Calculations on niobium disulphide (#166) ((0001) in-plane biaxial strain of +2.4%) with rev-vdW-DF2 yield a density of states within about 0.2 eV of the Fermi energy of 0.711 states/eV per atom and an average electron speed at the Fermi level of 3.923 10⁵ m/s.
Calculations on Na2InGaSe4 (#82) with HSE yield a calculated band-gap energy of 2.6 eV.
With GGA-PBEsol, we obtain for EuZnIn (#44) ((001) in-plane biaxial strain of -0.8%) a mean atomic volume of 24 A^3/atom.
Calculations on Fe5RhNi2 (#139) with r²SCAN yield a total magnetic moment per atom of 2.0 Bohr magnetons per atom.
Calculations on C14H18Br2At2N2 (P-1) with GGA-PBEsol yield a minimum optical phonon frequency ω_min at the Γ point (imaginary modes negative) of 21.25 1/cm, an average high-frequency dielectric constant of 3.168 and a directionally averaged long-wavelength refractive index of 1.780.
Calculations on CuZnS2O8 (#12) ((001) in-plane biaxial strain of +0.75%) with HSE yield a unit-cell parameter a of 7.919 Å, a lattice constant b of 5.283 Å, a length of lattice vector c of 6.601 Å, a D_calc of 3.864 g/cm³, an average distance from each atom to its closest neighbor of 1.549 Å and a minimum distance from O to its nearest neighbors of 1.455 Å.
Calculations on Pb5HgSe3Te3 (#156) with revM11 yield a calculated minimum vertical band gap of 4.515 eV.
Calculations on MgSn2PbTe4 (#10) with GGA-PBEsol yield a G_VRH of 25.07 GPa, an E_VRH of 63.65 GPa, a ν_H of 0.269, a polycrystalline longitudinal elastic wave velocity v_l of 3.454 km s⁻¹, a polycrystalline transverse sound velocity of 1.941 km s⁻¹ and a Debye temperature from elastic constants of 205.7 K.
With GAM, we obtain for LiGeBiS3 (#156) (remark: without LO-TO splitting) a maximum zone-center phonon frequency (no LO-TO splitting) of 283 1/cm.
With BLYP, we obtain for V5Fe (#65) a density of states within about 0.2 eV of the Fermi energy of 1.016 states/eV per atom.
With HSE12, we obtain for titanium nitride bromide (#166) ((0001) plane strained biaxially by +1.5%, remaining dimensions unchanged) a calculated band-gap energy of 1.8 eV.
With OFR2, we obtain for Zn3BN3 (#123) a density of states within about 0.2 eV of the Fermi energy of 0.065 states/eV per atom.
Calculations on VReSe4 (#8) (pressure: 4 GPa) with HSEsol yield a calculated band-gap energy of 0.0 eV.
With GGA-PBEsol, we obtain for La3NdTe4Cl4 (Fmm2) a mean atomic volume of 27 A^3/atom.
With GGA-PBEsol, we obtain for NbIrSi (#216) (remark: without LO-TO splitting) a maximum zone-center phonon frequency (no LO-TO splitting) of 286 1/cm.
With PET-MAD-S 1.6 (machine-learned potential), we obtain for Na4In4Po3Te (Cm) a minimum optical phonon frequency ω_min at the Γ point (imaginary modes negative) of 29.71 1/cm.
Calculations on LiZrPt2 (#123) (in the LiNbPt2 lattice) with HSE yield a calculated band-gap energy of 0.0 eV.
With PBEsol+U, we obtain for Sc2VPO8 (I-4m2) a calculated band-gap energy of 3.1 eV. In experiments on ScV0.5P0.5O4 (alloy, I41/amd), the band gap is 3.46 eV (295 K, diffuse reflectance).
Calculations on XeC2O4F2 (C2/m) (at 1 GPa) with rVV10 yield a calculated minimum vertical band gap of 3.074 eV.
Calculations on Mn4NiIn5 (#123) with r²SCAN yield a total magnetic moment per atom of 1.5 Bohr magnetons per atom.
With HSE, we obtain for Mn6Fe3Co2Ni (#8) ((001) in-plane biaxial strain of +1.5%) a calculated band-gap energy of 0.0 eV.
With r²SCAN, we obtain for Ag8Fe (#139) (remark: not the ground state) an E_f of 0.1 eV per atom.
Calculations on MgPb2ZnS4 (#82) with r²SCAN (remark: doubtful: the cell's symmetry or starting geometry may have kept it from a lower structure) yield a directional harmonic mean hole mass ⟨1/m_h*⟩⁻¹ of 0.757 m₀.
Calculations on Sr2HfNiO6 (P4/mmm) (-1.5% biaxial strain in the (110) plane) with HSE yield a maximum atom-resolved spin moment of 0.939 Bohr magnetons.